Simulation summary

rutile TiO2 (space group P42/mnm), (100) surface, 11.6 Å film by optB86b-vdW -> ionisation energy 7.80 eV [expt.: TiO2 (P42/mnm): ionisation energy 8.2 eV ((110) face)]
SrCu2Sb2 (space group P4/nmm), neutral Sb vacancy (4-fold site), 30-atom cell by PBEsol -> mean radial shift ⟨Δr⟩ of the defect's first neighbours (negative if inward) 0.086 Å, maximum host-atom displacement Δr<sub>max</sub> 0.153 Å